First-principles data

1. AuNa3Te2 in I4_132, +3.6% axial strain in the [111] direction: HSE06 calculated smallest direct gap 2.879 eV, energy relative to the unstrained cell 2.712 meV/atom, uniaxial stress, positive in tension 0.798 GPa
2. Li4H16Sb3PC4O12 in P1: r2SCAN+rVV10 calculated smallest direct gap 3.905 eV
3. zinc-blende CdSe in F-43m: PBEsol calculated smallest direct gap 0.484 eV [lab value: band gap = 1.7 eV (sphalerite, 300 K, direct)]
4. y-yttrium disilicate, (001) plane strained biaxially by +2%: r2SCAN calculated smallest direct gap 5.931 eV
5. C10H16N4O4 in P2_1/c: DSH calculated smallest direct gap 7.136 eV
6. C12H12N2Te2 in P-1: DD-RSH-CAM calculated smallest direct gap 3.133 eV
7. bismuth selenide in C2/m, pressure: 2 GPa: HSE06+D3 calculated smallest direct gap 0.725 eV [lab value: Bi2Se3 (tetradymite, R-3m) at ambient pressure: band gap = 0.27 eV (298 K)]
8. Be2BO3H in R-3c, +3% biaxial strain in (0001), no Poisson relaxation: HSEsol calculated smallest direct gap 7.396 eV
9. alpha-zinc phosphide in P4_2/nmc, -3% biaxial strain in (001), no Poisson relaxation: PBEsol calculated smallest direct gap 0.158 eV [lab value: unstrained Zn3P2 (P42/nmc): band gap = 1.5 eV]
10. BiPbPO6 in P312, same cell size and shape as BaBiPO6: HSE06 calculated smallest direct gap 3.003 eV
11. CrAgLiO4 in I-4, same cell size and shape as LiAgMoO4: mBEEF calculated smallest direct gap 2.067 eV
12. Sc4SSe3Te2 in R3m: r2SCAN+D3(BJ) calculated smallest direct gap 1.414 eV
13. Mn2HfCa3O9 in P-3m1, same cell size and shape as Sr3HfMn2O9: TASK calculated smallest direct gap 2.138 eV
14. MgNaSbI6 in P312: DD-r2SCANH calculated smallest direct gap 3.469 eV
15. Sr2CaHf3O9 in Pm: r2SCANh calculated smallest direct gap 5.746 eV
16. ZnCd6MgS8 in P-42m, pressure: 4 GPa: evGW0@r2SCAN calculated smallest direct gap 2.837 eV
17. LiAg2TaSe4 in I-4, -4.5% uniaxial strain along [100]: SCAN0 calculated smallest direct gap 3.362 eV
18. CdZnPbHgS4 in Cm: DD-RSH-CAM calculated smallest direct gap 2.523 eV
19. antifluorite Rb2O in Fm-3m, at 1.5 GPa: DSH+SOC calculated smallest direct gap 5.261 eV
20. Se3Te2 in Cc: DD-r2SCANH calculated smallest direct gap 1.533 eV [lab value: Te0.4Se0.6 (alloy, P3121): band gap = 1.25 eV (film, transmittance and reflectance)]
21. C10H18 in P2_1/c, pressure: 1 GPa: HSE06+D3 calculated smallest direct gap 7.727 eV
22. Si3As4 in P-43m, -4.5% uniaxial strain along [111], other dimensions held: PBE0 calculated smallest direct gap 1.335 eV
23. CaRb2Br4 in I4/mmm: DD-PBE0 calculated smallest direct gap 7.000 eV
24. phosphorus trifluoride in Ama2, pressure: 8 GPa: evGW0@PBEsol calculated smallest direct gap 9.795 eV